Crystal	Symmetry	System	Functional	Remark	Result	measured
LiAg2Ge	Fm-3m	-	RPBE	-	length of lattice vector a 6.524 Å	a = 6.326 Å (diffraction)
amorphous Ga2O3	-	O atom (bonded to 3 Ga; 3.19 Å from the defect) at interstitial H (charge -1; as a hydroxyl; nearest metals Ga at 2.4 Å, Ga at 2.7 Å, Ga at 3.6 Å, Ga at 3.7 Å and Ga at 3.7 Å)	LAK on r2SCAN geometries	such values missed their lab check; a learned potential made the glass; metals trap two of the electrons, and in HSE06 such forms are almost never as stable as charge +1	nuclear quadrupole coupling constant C_Q of ¹⁷O 4.69 MHz	-
RuAl	Pm-3m	free-standing 0.75 nm thick (100) film, 5 atomic layers, both faces Al-terminated, with 5.6 Cl atoms/nm² adsorbed in an ordered layer on the top face, 300 K, current along [011]	r2SCAN	not checked against measurements	Sharvin conductance per width GSh/W at a Fermi-level offset of -0.2 eV 8.03 G₀/nm; Sharvin conductance per width GSh/W at a Fermi-level offset of -0.1 eV 7.29 G₀/nm; Sharvin conductance per width GSh/W at a Fermi-level offset of +0.1 eV 4.97 G₀/nm; Sharvin conductance per width GSh/W at a Fermi-level offset of +0.2 eV 5.21 G₀/nm	-
Si(100)-(2×1), with one OH and one H on each dimer, and every OH on the same side of the row	-	band of the N-C stretch of CH3 bonded to N (mixed with the N-C stretch of CH2 bonded to C and N; skeletal bend at Hf bonded to three N and O; the higher in wavenumber of 2 such; 2 modes per cell) at the reacting site after the step O-H* + Hf(NEtMe)4 → O-Hf(NEtMe)3* + HNEtMe, 1.2 nm² cell	r2SCAN+rVV10	the product may have lower forms	intensity-weighted average harmonic wavenumber 1162 cm⁻¹	-
Cl at the Σ11 (113)[1-10] symmetric tilt grain boundary in fcc Cu	-	substituting for Cu, 1.18 solute atoms per nm²	LAK + Landauer transport	the same calculation in r2SCAN missed its lab check on pure metals' clean boundaries; may not be converged	ΔRA relative to the clean boundary 0.173 fΩ m²; RA 0.240 fΩ m²; mean electron reflection probability 21.4 %; specific Landauer conductance (per unit area) 0.8893 ×10¹⁵ S/m²	-
reaction (EtCp)* → cyclo[C(CHCH3)CHCHCHCH]* + H* on Si-terminated CoSi2(111)	-	-	rev-vdW-DF2	not checked against measurements	reaction energy at infinite separation of the adsorbed species -0.06 eV	-
amorphous InGaZnO_x (In/Ga/Zn molar ratio 2/1/2)	-	Zn atom (bonded to 4 O; 3.79 Å from the defect) at an O vacancy (charge +2; the missing O was bonded to 2 In and 2 Zn; nearest metals Zn at 1.8 Å, In at 2.3 Å, Zn at 2.9 Å, In at 2.9 Å and Zn at 3.2 Å)	LAK on r2SCAN geometries	such values missed their lab check; a learned potential made the glass	electric quadrupole interaction constant C_Q(⁶⁷Zn) 19.5 MHz	-
hydroxylated α-quartz SiO2(0001) (9.7 geminal silanols/nm²)	-	etch step (*O)2SiF(OH) + HCl(g) → (*O)2SiClF + H2O(g) (HCl replacing OH), simulation cell of 1.44 nm²	r2SCAN+rVV10	-	zero-point vibrational energy (ZPVE) correction to the barrier height from the adsorbed state 0.08 eV; zero-point correction to the barrier measured from the separated reactants 0.13 eV; ZPE(adsorbed reactant state) − ZPE(separated reactants) 0.05 eV; zero-point energy correction to the reaction energy from separated reactants to separated products 0.04 eV	-
gas-phase reaction ScCl3(C2H4) → ScCl3 + C2H4	-	-	a collision-limit estimate on PBE0-D3(BJ)	not checked against measurements	log10 of the upper limit to the high-pressure-limit rate constant (s⁻¹) at 200 °C 8.0; log10 of the upper limit to the high-pressure-limit rate constant (s⁻¹) at 300 °C 9.5; log10 of the upper limit to the high-pressure-limit rate constant (s⁻¹) at 400 °C 10.6	-
gaseous Al(OH)2	-	name: dihydroxoaluminium	CCSD(T)//ωB97X-D3(BJ)	not checked against measurements; a structure keeps a stray imaginary mode	adiabatic ionization energy 7.25 eV	-
m-HfO2	-	H in an interstitial position paired with N in an interstitial position (H_i–N_i), charge -1, spin 1/2, about C1 symmetry, nucleus: O with 1 N at 2.06 Å, 3 Hf at 2.09 to 2.15 Å and 1 H at 2.26 Å, 2.06 Å from the atom with the most spin	r2SCAN on HSE06 geometries	this charge is never the stable one; in a test radical the isotropic part was over 25% off the all-electron value	isotropic hyperfine parameter a for ¹⁷O -72.2 MHz; anisotropic ¹⁷O hyperfine coupling constant b (A∥ = a + 2b) -56.9 MHz	-
aqueous conversion of [Si(C2O4)2(H2O)2] (octahedral, singlet, ligand bound by 4 carboxyl O) to [Si(C2HO4)(C2O4)(OH)(H2O)2] (octahedral, singlet, ligand bound by 3 carboxyl O, protonated at carboxyl O)	-	balanced by liquid water; ligand, in any protonation state: oxalate	LC-ωPBE-D3(BJ)/SMD//B3LYP-D4 with no outer waters	not checked against measurements	Gibbs energy change under standard-state conditions at 25 °C 26.2 kJ/mol	-
pseudomorphic V on Cu(100)	-	-	rev-vdW-DF2	the same calculation in r2SCAN+rVV10 missed its lab check on wetting	layer 1 addition energy per atom, relative to the equilibrium bulk metal (negative: wets) 0.78 eV; incremental formation energy per atom of layer 2 vs. unstrained bulk metal -0.23 eV; incremental formation energy per atom of layer 3 vs. unstrained bulk metal 0.15 eV; change in surface energy on adding the first monolayer, relative to the bulk metal 1.92 J m⁻²; energy per film atom to move the first monolayer from on top of the substrate to just below its top layer -0.48 eV	-
bare W(110) slab	-	reaction Ru(dmpd)2 → C14H21Ru* + H* (by C-H scission; Ru(dmpd)2 = bis(2,4-dimethylpentadienyl)ruthenium), A = 1.13 nm² per cell	rev-vdW-DF2//r2SCAN+rVV10	r2SCAN+rVV10 missed its lab check on barriers; crowded by its periodic images	apparent barrier (transition state vs. separated reactants) -4.15 eV	-
the gas-phase dissociation CH3Br → CH3 + Br	-	-	CCSD(T)//ωB97X-D3(BJ)	not checked against measurements	BDE(0 K) 2.90 eV	-
anatase phase of TiO2	-	(101) layer biaxially strained by -1%, C2/m space group	r2SCAN+rVV10	not checked against measurements	relative contribution of O orbitals to the VB edge 0.97; fraction of Ti character at the bottom of the conduction band 0.98	-
the transition state of the gas-phase reaction H2O + Si(OCH3)(OSiH3)3 → Si(OH)(OSiH3)3 + CH3OH	-	singlet path; second reactant: a molecular model of a methoxy group; surface modeled: silica	ωB97X-D3(BJ)	-	magnitude of ν_imag 161 cm⁻¹; Hirshfeld fragment charge (first reactant) 0.39 e	-
reaction Ru(PhEt)(chd)* → Ru(cyclo[C(CHCH3)CHCHCHCHCH])(chd)* + H* on Ru(0001) precovered with 7.5 O per nm²	-	1.59 nm² cell, PhEt: ethylbenzene, chd: 1,3-cyclohexadiene	optB88-vdW//rev-vdW-DF2	the same calculation in rev-vdW-DF2 missed its lab check on clean surfaces' barriers; any barrier to entering the layer is left out	ETS − E(gas-phase reactant) -1.05 eV	-
gas-phase dissociative ionization e⁻ + CuCl(PMe3) → CuCl + PMe3⁺ + 2 e⁻	-	-	B2GP-PLYP-D3(BJ)//ωB97X-D3(BJ)	not checked against measurements	thermodynamic threshold energy at 0 K 10.13 eV	-
gaseous Si2H3⁺	-	singlet, cation of: disilenyl radical	ωB97X-D3(BJ)	-	d(Si–Si) 2.265 Å; smallest silicon-hydrogen bond distance 1.477 Å	-
gas-phase dissociative ionization e⁻ + SiH3(NsBu2) → SiH3 + NsBu2⁺ (rearranged) + 2 e⁻	-	-	r2SCAN-D4//ωB97X-D3(BJ)	not checked against measurements	thermodynamic threshold energy at 0 K 7.96 eV	-
H2O on the GaN(10-10) surface, terminated by F on the outermost Ga and H on the outermost N, one per atom	-	1.01 intact molecules per nm²	r2SCAN+rVV10	not checked against measurements	adsorption energy, defined as E(adsorbate/surface) − E(surface) − E(free adsorbate) -0.73 eV	-
gaseous P(OEt)3	-	name: triethoxyphosphine	ωB97M-V//ωB97X-D3(BJ)	not checked against measurements	VIE 8.95 eV; adiabatic ionization energy 7.89 eV	-
wurtzite-structure Al0.75Sc0.25N with 16.7% of its cation sites occupied by Y	-	(0001)-oriented film at -1% biaxial strain, single Al28Sc12Y8N48 special quasirandom structure	PBEsol	not checked against measurements	unit-cell dimension a 3.324 Å; cell length c 5.099 Å	-
polar AbA BcB configuration of parallel bilayer WS2	-	under a normal load of 2 GPa, stacking sequence read from the bottom, uppercase = anion	HSE06 on r2SCAN+rVV10 geometries	not checked against measurements	valence-band splitting Δv(K) between the two highest bands 86 meV; interlayer electrostatic potential difference (top minus bottom, averaged over each layer's atoms) -74.6 mV	-
adlayer of EtCp on Ni(111)	-	in-plane cell area 0.85 nm²	r2SCAN+rVV10//rev-vdW-DF2	not checked against measurements	average formation energy per adsorbate with respect to CH4 and H2 gases, 1.2 adsorbates/nm² 5.96 eV; average formation energy per adsorbate with respect to CH4 and H2 gases, 2.4 adsorbates/nm² 6.16 eV; average formation energy per adsorbate with respect to CH4 and H2 gases, 3.5 adsorbates/nm² 6.70 eV	-
gas-phase reaction Sn(OMe)4 + H2S → Sn(OMe)3(SH) + MeOH	-	-	CCSD(T)//PBE0-D3(BJ)	not checked against measurements; the reactants first form a complex; the barrier from the reactants' complex may be much higher	enthalpy of activation, ΔH‡, at T = 298 K for a single step, with separated reactants as the zero of enthalpy 1.2 kJ/mol	-
gas-phase ligand exchange AlH(CH3)2 + AlH(CH3)2 → AlH2(CH3) + Al(CH3)3	-	-	ωB97X-D3(BJ)	-	Al-C distance (reacting bond in the reactant) 1.95 Å; Al-C Mayer bond order (reacting bond in the reactant) 1.06; Al-H distance (reacting bond in the reactant) 1.59 Å; Al-H Mayer bond order (reacting bond in the reactant) 0.94; Hirshfeld charge on the Al in the reactant 0.55 e	-
CH3O adlayer on the Al/Ir-terminated IrAl(110) surface	-	in-plane cell area 1.02 nm²	r2SCAN+rVV10//rev-vdW-DF2	not checked against measurements; the surface itself rearranges	mean formation energy per adsorbate at 6.8 per nm², referenced to CH4(g), H2O(g) and H2(g) 0.46 eV; mean formation energy per adsorbate at 7.8 per nm², referenced to CH4(g), H2O(g) and H2(g) 0.50 eV; mean formation energy per adsorbate at 8.8 per nm², referenced to CH4(g), H2O(g) and H2(g) 0.54 eV; mean formation energy per adsorbate at 9.8 per nm², referenced to CH4(g), H2O(g) and H2(g) 0.62 eV; mean formation energy per adsorbate at 11.7 per nm², referenced to CH4(g), H2O(g) and H2(g) 0.81 eV	-
Cl in place of one Al atom 4.2 Å below the Al/Ni-terminated NiAl(110) surface	-	-	r2SCAN+rVV10 on rescaled rev-vdW-DF2 geometries	the same calculation in rev-vdW-DF2 missed its lab check on pure metals	substitution energy of Cl for Al (Cl referenced to gas-phase HCl minus ½ H2, Al to solid Al) 4.91 eV	-
the first transition state in the aqueous cleavage of the Si-C bond of Si(CH2SiH3)(OH)2-CH2SiH3 (a cluster model of SiC or SiCO) by HF	-	3 further explicit waters, etchant at 1 mol/L, dissociative path; at this point: Si-C breaks and H transfer	ωB97M-V/SMD//B3LYP-D4	-	WBI(Si–C_leaving) 0.54; IAO-derived charge of the silicon center 1.77 e; IAO partial charge of the leaving carbon atom -1.11 e	-
amorphous InGaZnO_x (In/Ga/Zn molar ratio 2/1/1)	-	O atom (neighbours Zn at 1.97 Å (which has 4 O), In at 2.02 Å (4 O), In at 2.23 Å (6 O), In at 2.48 Å (6 O); 2.42 Å from the defect) at an O vacancy (charge +1; the missing O was bonded to 2 In and 2 Zn; nearest metals Zn at 1.8 Å, Zn at 1.9 Å, In at 2.0 Å, In at 2.4 Å and Ga at 3.7 Å)	HSE06 on r2SCAN geometries	a learned potential made the glass; it may ionize in a larger cell; this form is never the stable one in HSE06	integrated s spin density within the atom's PAW sphere 0.006 electrons; p spin population ρp inside the atom's PAW sphere 0.042 electrons	-